Experiment gives bulk ZnSnAs2 (sphalerite) a band gap of 0.7 eV (298 K, approximate, high-temperature form). Calculations on the (11-20) surface of ZnSnAs2 (space group P3m1) (8.4 Å film) with HSEsol yield a calculated electronic band gap of 1.01 eV.
With DFT-PBE, we obtain for HfSc$_{3}$N$_{4}$ (space group Pm$\bar{3}$m) a calculated electronic band gap of 0.00 eV.
In the lab, bulk InSe (P63/mmc) shows a band gap of 1.34 eV (12 K, photoluminescence). With PBE+D3(BJ), we obtain for a two-dimensional crystal of β-InSe (space group P6$_{3}$/mmc) (3-layer-thick film) a calculated electronic band gap of 0.82 eV.
Experiment gives bulk GaSb (sphalerite, F-43m) a band gap of 0.72 eV. Calculations on the zinc-blende GaSb (110) surface (4.4 Å slab) with DFT-PBE yield a calculated electronic band gap of 0.91 eV.
Experimentally, bulk MoB2 (hexagonal, P6/mmm) has a band gap of 0 eV (metallic, no gap). With DFT-PBEsol, we obtain for the (11-20) surface of alpha-MoB2 (space group P6/mmm) (7.6 Å film) a calculated electronic band gap of 0.00 eV.
Calculations on the HgAg$_{3}$ (111) surface (space group Pm$\bar{3}$m) (4.7 Å slab) with LDA (VWN)+SOC yield a calculated electronic band gap of 0.00 eV.
With HSE06@PBE, we obtain for the BAlNP (11$\bar{2}$0) surface (space group R3m) (9.5 Å slab) a calculated electronic band gap of 1.86 eV.
With B3LYP, we obtain for Sc3AlInN5 (space group Cm) a calculated electronic band gap of 2.75 eV.